## rhombohedral GaScN2 (R3m, no. 160), on the lattice of InGaN2
DFT-PBE results
remark: without LO-TO splitting
maximum zone-center phonon frequency (no LO-TO splitting): 582 cm^-1

## trigonal GaInN2 (P3m1, no. 156)
DFT-r2SCAN results
volume: 14 Å3/atom

## B1 PbTe, -1% biaxial strain in the (110) plane
GLLB-SC results
theoretical Eg^dir: 1.453 eV
experiment: unstrained PbTe (rocksalt, Fm-3m): smallest direct gap 0.32 eV (300 K, direct)

## SnGeSi2P4 (I-4)
DFT-PBE results
ρ: 3.663 g/cm3
average nearest-neighbor distance: 2.378 angstrom
lattice parameter along the a axis: 6.352 angstrom
c lattice constant: 8.345 angstrom
average Sn-site bond length (4 nearest neighbors): 2.794 angstrom

## cubic AlMn3Ir4 (Im-3m, no. 229)
DFT-r2SCAN results
theoretical band gap: 0.0 eV

## 1T-PtS2 (P-3m1), -1.2% biaxial strain in the (0001) plane
GW (G0W0@LDA) results
theoretical band gap: 1.0 eV
experiment: unstrained PtS2 (P-3m1): band gap 0.95 eV

## Fe2CoPt (Amm2)
AM05 results
total magnetic moment per atom: 1.9 μB per atom

## tetragonal WSnO5 (I4mm, no. 107)
HSE06@PBE results
theoretical band gap: 3.8 eV

## GeYSbS4 (I-4m2)
SevenNet-l3i5 (machine-learned potential) results
min. optical phonon freq. at Γ (imag. as negative): -189.0 cm^-1

## monoclinic SnGe7Se8 (Cm, no. 8)
HSE06@PBE results
theoretical band gap: 1.1 eV

## hexagonal AlRbSiO4 (P63, no. 173)
DFT-r2SCAN results
remark: doubtful: it includes the strain energy of another functional's geometry
E_f: -3.1 eV/atom

## Li2AgSb (Cmcm), +1.6% biaxial strain in the (001) plane
HSE06@PBE results
theoretical Eg^dir: 0.662 eV

## Sc4InAl3N8 (C2/m), +1% uniaxial strain along [100]
DFT-PBE results
volume: 11 Å3/atom

## orthorhombic SnTi3 (Cmcm, no. 63)
DFT-PBE results
lattice parameter along the a axis: 5.772 angstrom
unit-cell edge length b: 10.50 angstrom
c lattice constant: 4.746 angstrom
ρ: 6.056 g/cm3
average nearest-neighbor distance: 2.835 angstrom
shortest Ti–neighbor distance in the first coordination shell: 2.785 angstrom
experiment: a = 5.87, b = 10.37, c = 4.76 Å (93 K, powder X-ray diffraction, on the paper's own axes); SnTi3 (P63/mmc): density 6 g/cm³

## Ga3AlP2As2 (Amm2), -2.4% uniaxial strain along [010]
PET-OMat-S+D3(BJ) (machine-learned potential) results
volume: 21 Å3/atom

## MgMnGe2N4 (Cm)
DFT-PBEsol results
total magnetic moment per atom: 0.6 μB per atom

## BaSrTiZrO6 (F-43m)
DFT-PBEsol results
remark: doubtful
harmonic average of the effective mass of holes over crystal directions: 1.168 m_e

## rhombohedral MoSnLi2O6 (R3, no. 146)
SCAN results
remark: doubtful: it includes the strain energy of another functional's geometry
E_f: -2.1 eV/atom

## tetragonal Sn2GeSiO8 (I-4, no. 82), -0.8% biaxial strain in the (110) plane
HSE06@PBE results
theoretical Eg^dir: 3.465 eV

## Sc2Ge2Te5 (P-3m1), P-3m1 order with 43% unlike pairs
PET-OMAD-S (machine-learned potential) results
remark: doubtful: it includes the strain energy of another functional's geometry
E_f: -0.7 eV/atom

## Sn2ZnO3 (C2/m)
DFT-PBEsol results
volume: 16 Å3/atom

## hexagonal Sn3CuAu2 (P63/mcm, no. 193)
DFT-r2SCAN results
remark: doubtful: it includes the strain energy of another functional's geometry
E_f: -0.1 eV/atom

## tetragonal Nb2TaK3O9 (P4/mmm, no. 123), +3.38% shear strain between [001] and [110]
DFT-PBEsol results
average nearest-neighbor distance: 2.148 angstrom
shortest Nb–neighbor distance in the first coordination shell: 1.987 angstrom
distance from niobium to the furthest atom in its first coordination sphere: 2.001 angstrom

## tetragonal GaIn3Te4 (I422, no. 97), -1.6% uniaxial strain along [001]
DFT-PBEsol results
total energy per atom referenced to zero strain: 1.441 meV per atom
σ_uniaxial (tensile > 0): -0.958 GPa

## Sr2HfTiO6 (Amm2), +3% biaxial strain in the (100) plane, other dimensions held
DFT-PBE results
average nearest-neighbor distance: 2.074 angstrom
shortest Sr–neighbor distance in the first coordination shell: 2.589 angstrom
distance from strontium to the furthest atom in its first coordination sphere: 3.431 angstrom

## PbSiC2 (P3m1), -1.5% biaxial strain in the (10-10) plane
PW91 results
total energy per atom referenced to zero strain: 6.602 meV per atom
average in-plane stress (tensile positive): -4.963 GPa

## monoclinic InSc3N4 (C2/m, no. 12)
DFT-PBE results
volume: 12 Å3/atom

## YSc2N3 (P-3m1), +1% uniaxial strain along [0001]
PBEsol0 results
theoretical band gap: 1.6 eV

## cubic EuH2 (Fm-3m, no. 225)
PET-OMat-S (machine-learned potential) results
min. optical phonon freq. at Γ (imag. as negative): 670.3 cm^-1

## Cd2STe (P-4m2)
GW (G0W0@PBE) results
theoretical Eg^dir: 1.104 eV

## Hg3Te2S (P-3m1), on the lattice of In3Te2S
DFT (LDA) results
remark: doubtful
density of electronic states g(E) within roughly 0.2 eV on either side of the Fermi level: 0.529 states/eV per atom

## Sb4Ga3BN8 (Pm)
DFT-PBE results
ρ: 5.161 g/cm3
average nearest-neighbor distance: 1.884 angstrom
lattice parameter along the a axis: 8.523 angstrom
unit-cell edge length b: 3.233 angstrom
c lattice constant: 9.616 angstrom
lattice angle β of the conventional cell: 95.91 deg